We ran MS2 on L21 Ru2MnGa and found that its lattice constant a is 5.913 Å. In the lab, it shows a = 5.992 Å (L21, 298 K).
We ran r2SCANh on Tl3TaS4 (space group I-43m, #217) (on the r2SCAN+rVV10 structure) and found that its theoretical direct band gap is 3.37 eV. As measured, it has an optical gap of 2.6 eV (optical transmittance edge).
When RbTi2(PO4)3 (space group R-3c, #167) is calculated with revTPSS, the volume is 13 A^3/atom. Experimentally, RbTi2(PO4)3 (R-3c) has a volume of 12.97 Å³/atom (295 K, diffraction).
We ran revPBE on LaRhO3 (space group Pnma) and found that its theoretical direct band gap is 0.53 eV. In the lab, it shows a band gap of 1.6 eV (perovskite, approximate value).
When Rh (space group Fm-3m) is calculated with BLYP, the aggregate shear modulus is 121 GPa, the isotropic Young's modulus is 307 GPa, the Poisson coefficient ν in the isotropic approximation is 0.264, the second-order elastic constant C11 is 343 GPa, the second-order elastic constant C12 is 153 GPa and the second-order elastic constant C13 is 153 GPa. In the lab, Rh (Fm-3m) shows a shear modulus of 150 GPa (298 K), a Young's modulus of 380 GPa (fcc, 298 K, annealed), a Poisson's ratio of 0.26 (polycrystal, 295 K), a C11 of 413 GPa (single crystal) and a C12 of 194 GPa (single crystal).
We ran r2SCAN+rVV10 on YCo3B2 (space group P6/mmm, #191) and found that its volume is 11 A^3/atom. Experimentally, it has a volume of 11.01 Å³/atom (diffraction).
When EuF2 (space group Fm-3m) is calculated with rVV10, the long-wavelength transverse optical (TO) phonon frequency is 180 cm^-1. Experiment gives it a zone-centre TO phonon of 194 cm⁻¹ (fluorite, infrared-active F1u mode).
We ran DD-RSH-CAM with spin-orbit coupling on palladium iodate (Pd(IO3)2) (space group Pbca, #61) (on the r2SCAN+rVV10 structure) and found that its theoretical direct band gap is 4.39 eV.